Simulation summary

formula  symmetry  lab value  theory  cell volume per atom [Å^3/atom]
Pb₂Lu  I4/mmm  volume = 30.03 Å³/atom (diffraction)  PET-OMAD-S (machine-learned potential)  26.9